| formula | symmetry | system | functional | remark | result | measured |
|---|---|---|---|---|---|---|
| Li2GeTeO6 | R3 | non-spin-polarized | DFT (r2SCAN) | - | formation energy -1.68 eV atom⁻¹ | - |
| Cu6P2S | P-3m1 | - | PBEsol, quasi-harmonic to first order | - | mean linear thermal expansivity at 300 K calculated with the PBEsol functional 20.4 ×10⁻⁶ K⁻¹; GGA-PBEsol mean Grüneisen coefficient at 300 K 2.61; (∂P/∂T)_V at 300 K from PBEsol 7.54 MPa/K | - |
| BaO (baria) | P63/mmc | - | DFT (r2SCAN) | - | crystallographic density Dx 5.12 g/cm^3; E_hull (compound itself excluded from the hull) 42 meV per atom; E_coh per atom 5.16 eV atom⁻¹ | BaO (Fm-3m): cohesive energy = 5.12 eV per atom (atomization enthalpy at 298 K, from measured heats, thermochemical cycle); BaO (halite, Fm-3m): density = 6.09 g/cm³ (calculated from molar volume) |
| LiBe3AlS5 | C2221 | - | DFT (r2SCAN) | - | total magnetic moment per atom 0.00 μ_B/atom | - |
| NaLa(CO3)2 | Pmc21 | - | DFT (r2SCAN) | - | formation energy -2.28 eV atom⁻¹ | - |
| KCN2H | Cm | - | DFT (r2SCAN) | - | atomic volume 16.5 A^3/atom | - |
| CsBiSbF7 | P1 | - | hybrid DFT (HSE06) | - | calculated band gap 5.40 eV | - |
| CsGeI2Br | Pm | - | r2SCAN+rVV10 | - | total magnetic moment per atom 0.00 μ_B/atom | - |
| BaAgO2 | P4/mmm | - | DFT (PBEsol) | - | crystallographic density Dx 7.07 g/cm^3; density of states at the Fermi level 0.15 per eV per atom | - |
| AlSiCN | P3m1 | - | r2SCAN+rVV10 | - | total magnetic moment per atom 0.00 μ_B/atom | - |
| LuAlGeO5 | Pbam | - | DFT (r2SCAN) | - | formation energy -2.99 eV atom⁻¹ | - |
| LaYSi2 | Cmcm | - | DFT (r2SCAN) | the magnetic order is undecided | maximum magnetic moment on an individual atom 0.07 μB; magnetization 0.04 T; spin polarization ratio at the Fermi energy (absolute value) 27 %; FM stabilisation energy against the most favourable competing order 3 meV per magnetic atom | - |
| ordered NaSnI1.5Br1.5 | R3 | - | r2SCAN+rVV10 | - | crystallographic density Dx 4.22 g/cm^3; E_hull (compound itself excluded from the hull) 62 meV per atom; E_coh per atom 2.82 eV atom⁻¹ | - |
| Th3SiC | Cmcm | - | PET-OMat, Reuss's bound at 300 K (on a structure that the potential relaxed and DFT didn't) | - | MLIP-predicted bulk modulus (Reuss average) at 300 K 76 GPa | - |
| Na5Zr2F13 | C2/m | - | DFT (r2SCAN) | - | atomic volume 13.2 A^3/atom | volume = 13.34 Å³/atom (diffraction) |
| LiPaN2 | I41/amd | - | hybrid DFT (HSE06) | - | calculated minimum direct band gap 3.01 eV | - |
| Zn2(TeO3)Cl2 | P21/c | - | r2SCAN+D4 | - | total magnetic moment per atom 0.00 μ_B/atom | - |
| ThBiPo | I4/mmm | - | r2SCAN+rVV10 | - | total magnetic moment per atom 0.00 μ_B/atom | - |
| Cs2Al2O3(O2) | C2/m | - | an optimally tuned hybrid with spin-orbit coupling | - | calculated band gap 7.17 eV | - |
| GeSb2O6 | P312 | - | hybrid DFT (HSE06) | - | calculated minimum direct band gap 3.25 eV | - |
| Rh3InSnSe2 | R-3m | - | DFT (r2SCAN) | - | formation energy -0.49 eV atom⁻¹ | - |
| ordered K0.5Li0.5BeF3 | P-1 | - | r2SCAN+rVV10 | - | atomic volume 17.4 A^3/atom | - |
| Lu3H4Br2 | P-3m1 | - | r2SCAN+rVV10 | - | total magnetic moment per atom 0.00 μ_B/atom | - |
| Na2Ba2UO2S4 | P-1 | - | r2SCAN+rVV10 | without LO-TO splitting | highest optical phonon frequency at Γ 683 1/cm | - |
| LiSrBi | P63/mmc | - | r2SCAN+rVV10 | - | largest principal effective mass of holes 0.77 mₑ; energy separation to the next band at the valence band maximum 0.14 eV; smallest vertical gap to the next band up among states near the conduction band edge 0.52 eV; smallest separation ΔE_min to the next band for near-edge hole states 0.06 eV; average effective mass of the heavier carrier 0.37 mₑ; contrast in directionality between electrons and holes 24.2 | - |
| Cd5(BO3)3Cl | Cm | - | DFT (r2SCAN) | - | total magnetic moment per atom 0.00 μ_B/atom | - |
| Mg2Zn2Ta2O9 | P-3c1 | - | r2SCAN+rVV10 | - | formation energy -2.74 eV atom⁻¹ | - |
| NbMoO5Br | Cm | - | hybrid DFT (HSE06) | - | calculated band gap 2.30 eV | - |
| Hf2TcPd | Fm-3m | - | DFT (PBEsol) | - | phonon-limited resistivity along the most conductive direction at 300 K 13.71 μΩ·cm; resistivity anisotropy ρ_max/ρ_min 1.00; electron-phonon resistivity at 77 K in the Ziman approximation 2.35 μΩ·cm; temperature coefficient of resistivity (TCR) due to electron-phonon scattering at 300 K 0.35 % per K; τ_Drude(300 K) 12.0 fs; PBEsol plasma energy 5.46 eV | - |
| MoSi2-type Ti2Pd | - | - | DFT (r2SCAN) | - | hyperbolic bandwidth 0.00 eV; chroma C* 3; CIELAB L* 82; colour coordinate a* 0.00; b* color value (+ yellow, − blue) 3; smallest principal plasma frequency ħω_p 3.98 eV | - |
| PtI2 (platinous iodide) | C2/m | - | r2SCAN+D4 | - | formation energy -0.14 eV atom⁻¹ | PtI2 (phase not stated): formation enthalpy = -17 kJ/mol (298.15 K) |
| TlAuCl4 (thallium tetrachloroaurate) | P-1 | - | r2SCAN+rVV10 | - | atomic volume 27.2 A^3/atom | TlAuCl4 (C2/c): volume = 28.26 Å³/atom (diffraction) |